Compound  Space group  Case  Method  Remark  Cell volume per atom [Å³ per atom]  measured
hexagonal WNbTe4  P-6m2, hexagonal  pressure: 4 GPa  LDA  -  23.4  -
nickel monogermanide  P2$_1$3, No. 198  -  PET-OMat-S (machine-learned potential)  -  13.2  NiGe (Pnma): volume 13.40 Å³/atom (diffraction)
scandium thallium sulfide ScTlS$_2$  P6$_3$/mmc, No. 194  -  optB88-vdW  -  23.2  -
zinc mercury sulfide Zn$_2$HgS$_3$  P3m1, No. 156  -  Stillinger-Weber (force field)  -  21.5  -
GaBP$_2$  R3m, No. 160  (0001) biaxial strain, ε = -4.5%  PBEsol+D3  -  14.7  -
ordered MoS$_{0.75}$Se$_{1.25}$  P3m1, No. 156  (0001) biaxial strain, ε = -1.6%  GFN1-xTB (tight binding)  doubtful: it relaxed to a cell whose proportions differ from the given one's by over 8%  18.8  -
KCu$_2$BN$_2$  I4/mmm, No. 139  -  r²SCAN  -  12.0  -
LiNa$_2$SbI$_6$  P4/m, No. 83  -  PBE  -  39.9  -
cubic barium metatitanate  Pm$\bar{3}$m, No. 221  -  PBEsol  -  12.7  volume 12.86 Å³/atom (diffraction)
intermetallic RhNiAl$_2$  P4/mmm, No. 123  -  PBE  -  12.9  -
HfSeTe  P6$_3$mc, No. 186  -  r2SCAN+rVV10  -  28.2  -
PbTiO$_2$S  P4/mmm, No. 123  7.5 GPa  PBEsol  -  14.3  -
Ga$_3$NPAs  P3m1, No. 156  (11$\bar{2}$0) biaxial strain, ε = +1.2%  PBE  -  18.9  -
Ca2TiMnO6  Fm-3m  -  PBEsol  not the ground state  10.8  -
BiSbTe$_2$  P3m1, No. 156  (0001) biaxial strain, ε = -1.2%  SevenNet-l3i5+D3(BJ) (machine-learned potential)  -  32.2  -
Zn$_6$S$_5$Se  P3m1, No. 156  -  MACE-MPA-0 (machine-learned potential)  -  20.8  -
Ge$_2$ScSbTe$_5$  R3m, No. 160  -  rev-vdW-DF2  -  29.8  -
titanium tungsten molybdenum carbide TiWMoC$_2$  R3m, No. 160  -  PET-OMat-S (machine-learned potential)  -  11.8  -
CSi$_7$  Amm2, No. 38  -  MACE-MPA-0 (machine-learned potential)  -  17.7  -
tungsten molybdenum nitride W$_2$MoN$_3$  P$\bar{6}$m2, No. 187  (0001) biaxial strain, ε = -1%  PBEsol  -  9.9  -
tin zirconium oxide SnZrO$_3$  P4mm, No. 99  -  PBE  -  14.8  -
Al3NPAs  P3m1  -  PET-MAD-S 1.6 (machine-learned potential)  -  17.6  -
intermetallic BaPtCd  P$\bar{6}$m2, No. 187  -  MACE-MPA-0 (machine-learned potential)  -  29.5  -
Ti4CN3  Pmmm  at 12 GPa  r²SCAN  -  9.3  -